hexagonal hafnium carbide [P63mc, hexagonal], (11-20) surface plane, 7.6 Å thin film | PBEsol | surface energy 0.34 J m-2 [measured: HfC (phase not stated): mean surface energy 1.825 J/m² (1773 K, multiphase equilibrium)]
α-MoO3 [Pnma] | r2SCAN | calculated minimum direct band gap 2.970 eV [measured: MoO3 (orthorhombic alpha-MoO3, Pnma): smallest direct gap 3.2 eV (nanostructure, diffuse reflectance spectroscopy)]
antifluorite lithium oxide, (111) surface plane, 7.9 Å thin film | PBEsol | E_vac − E_VBM 3.96 eV
rock-salt sodium chloride, (110) surface plane, 9.9 Å thin film | PBE (remark: doubtful: it includes the strain energy of another functional's geometry) | surface energy 0.32 J m-2 [measured: NaCl (Fm-3m): surface energy 0.3 J/m² (single crystal)]
trigonal TiSiC2 [P3m1, trigonal] | MS2 (remark: doubtful: it includes the strain energy of another functional's geometry) | formation energy from the elements -0.09 eV per atom
CaZnF4 [Cmmm] | PBE0@PBE | calculated minimum direct band gap 8.407 eV
MoAlSi [P3212] | PBEsol | unit-cell parameter a 4.718 Å | c 6.570 Å | calculated density 5.939 g cm⁻³ | avg. NN distance rNN 2.572 Å | minimum interatomic distance 2.569 Å
monoclinic SrCd2Sb2 [C2/m, monoclinic] | PBEsol | average volume per atom 29.7 Å3/atom [measured: SrCd2Sb2 (P-3m1): volume 30.04 Å³/atom (diffraction)]
orthorhombic cadmium metastannate [Pnma, orthorhombic], (001) surface plane, 8.3 Å thin film | r2SCAN+D3(BJ) | E_vac − E_VBM 6.88 eV
MgZn3O4 [Cm] | optB88-vdW | calculated minimum direct band gap 1.335 eV [measured: Mg0.25Zn0.75O (alloy, wurtzite, P63mc): band gap 3.8 eV (film, 300 K, optical absorption)]
TlGaSeTe [P3m1], sheet, 2 layers | PBE+D3(BJ) | electron band mass 0.11 m0
tetragonal barium hydride chloride [P4/nmm, tetragonal], (100) surface plane, 4.4 Å thin film | HSE06 | electron affinity (EA) 1.31 eV
MnFeCo [P3m1], (11-20) surface, 6.1 Å film | PBEsol (remark: doubtful) | surface energy 3.03 J m-2
zinc-blende ZnS | HSE06 | calculated E_gap 3.50 eV [measured: band gap 3.8 eV (zincblende, direct)]
trigonal WMoSe3Te [P3m1, trigonal], neutral V_Se defect (site 2 of 3), 24-atom supercell, referenced to the pure elements | PET-OMat-S+D3(BJ) (machine-learned potential) | formation energy E_f 3.58 eV
tetragonal Zr3GeO8 [I-42m, tetragonal], Ta_Zr defect (4-fold site), on 1 of 6 sublattice sites | RPBE (remark: doubtful: it includes the strain energy of another functional's geometry) | substitutional energy 3.27 eV
orthorhombic SnPb2S3 [Immm, orthorhombic], (010) surface plane, 8.8 Å thin film | HSEsol | E_vac − E_VBM 4.43 eV
hexagonal CoAg [P-6m2, hexagonal], (11-20) surface plane, 5.3 Å thin film | LDA | average DOS within approximately ±0.2 eV of the Fermi level 1.101 states/eV per atom | spin polarization P close to the Fermi level -63.72 % | maximum local spin moment 1.747 Bohr magnetons
InY2AlN4 [P3m1], (11-20) surface, 3.6 Å film | PBEsol | electron affinity (EA) 2.31 eV
LiRuGa2 [Fm-3m], (110) surface, 10.7 Å film | optB88-vdW | workfunction 4.42 eV
monoclinic ordered Ga0.5Al0.5N [Cm, monoclinic], neutral Ga_i defect, 48-atom supercell, referenced to the pure elements | LDA (remark: doubtful: it includes the strain energy of another functional's geometry) | formation energy E_f 8.02 eV
rhombohedral IGZO [R3m, rhombohedral], (11-20) surface plane, 6.6 Å thin film | HSE06+D3(BJ) | electron affinity (EA) 4.15 eV
orthorhombic titanium orthosilicate [Cmmm, orthorhombic], (100) surface plane, 9.4 Å thin film | PBEsol+U | electron affinity (EA) 6.33 eV
orthorhombic disilicon dinitride oxide [Cmc21, orthorhombic], neutral V_N defect, calculated in a cell of 30 atoms | LAK | total spin moment per cell 1 Bohr magnetons | maximum local spin moment 0.198 Bohr magnetons